Computed values

We ran DFT-HSE06 on BaCu2Mg2P4Sr2 (space group P-3) and found that its mean atomic volume is 23 Å3/atom.

When the zirconium telluride Zr10Te11 (space group R3m) (without spin polarization) is calculated with DFT-r2SCAN, the mean atomic volume is 25 Å3/atom.

We ran DFT-r2SCAN on ordered Mg0.75Zn0.25Te (space group P-43m) and found that its mean atomic volume is 32 Å3/atom.

When the strontium zinc nickel oxide Sr2ZnNiO5 (space group P-62m) is calculated with r2SCAN+U, the mean atomic volume is 13 Å3/atom.

When SnSe (Fm-3m) is measured, the volume is 27.27 Å³/atom (diffraction). When NaCl-type tin selenide is calculated with r2SCAN+rVV10, the mean atomic volume is 27 Å3/atom.

We ran DFT-r2SCAN on WMo2Ni3Pd3 intermetallic (space group Ama2) and found that its mean atomic volume is 14 Å3/atom.

When Ta3Co2Ga2 intermetallic (space group I4/mmm) is calculated with DFT-r2SCAN, the mean atomic volume is 15 Å3/atom.

When ReOsPt2Ag2 intermetallic (space group P2/m) is calculated with DFT-r2SCAN, the mean atomic volume is 15 Å3/atom.

We ran DFT-r2SCAN on GaPSZn (space group Pmn21) and found that its mean atomic volume is 20 Å3/atom.

When Ga8O11F2 (space group C2/m) is calculated with r2SCAN+rVV10, the mean atomic volume is 11 Å3/atom.

Experimentally, NiB (Cmcm) has a volume of 8.02 Å³/atom (diffraction). When CrB-type nickel monoboride is calculated with revTPSS, the mean atomic volume is 8 Å3/atom.

We ran r2SCAN+U on the barium lanthanum iron oxide BaLa2Fe2O7 (space group I4/mmm) and found that its mean atomic volume is 13 Å3/atom.

When TiW2Au intermetallic (space group P4/nmm) is calculated with DFT-r2SCAN, the mean atomic volume is 16 Å3/atom.

We ran HSE06+D3 on CsCuZn2Al2Te6 (space group C2221) and found that its mean atomic volume is 29 Å3/atom.

When Y7Te8I5 (space group P1) is calculated with r2SCAN+rVV10, the mean atomic volume is 37 Å3/atom.

We ran HSE06+D3 on Ba2Sr2Cu2MgScO5TeSeF (space group P4/nmm) and found that its mean atomic volume is 17 Å3/atom.